Calculated properties

Ba2MnMoO6 [Fm-3m], +4.5% biaxial strain parallel to (001)
functional: MACE-MPA-0+D3(BJ) (machine-learned potential)
atomic volume: 14.9 Å³/atom
lab value: unstrained Ba2MnMoO6 (Fm-3m): volume 13.69 Å³/atom (diffraction)

LiLaIn6 [P4/mmm]
functional: PBEsol
remark: doubtful: the k-mesh, or the interpolation on it, may be too coarse
atomic volume: 24.2 Å³/atom

ScAuGe [P63mc], P = 5 GPa
functional: PET-MAD-S 1.6 (machine-learned potential)
atomic volume: 17.8 Å³/atom
lab value: ScAuGe (P63mc) at ambient pressure: volume 18.34 Å³/atom (diffraction)

RuCoNi2Al4 [R-3m], +0.8% biaxial strain in the (0001) plane
functional: PBE
atomic volume: 12.6 Å³/atom

CuGaSSe [Pmm2], -1% biaxial strain parallel to (001)
functional: PET-OMAD-S+D3(BJ) (machine-learned potential)
atomic volume: 19.0 Å³/atom

In3GaSe3S [P3m1]
functional: SevenNet-0+D3(BJ) (machine-learned potential)
atomic volume: 27.5 Å³/atom

Co2OS [P-6m2], P = 10 GPa
functional: PBEsol
atomic volume: 9.6 Å³/atom

Pt2PdNiSi4 [Pm], -0.75% biaxial strain in the (001) plane
functional: PBEsol
atomic volume: 14.0 Å³/atom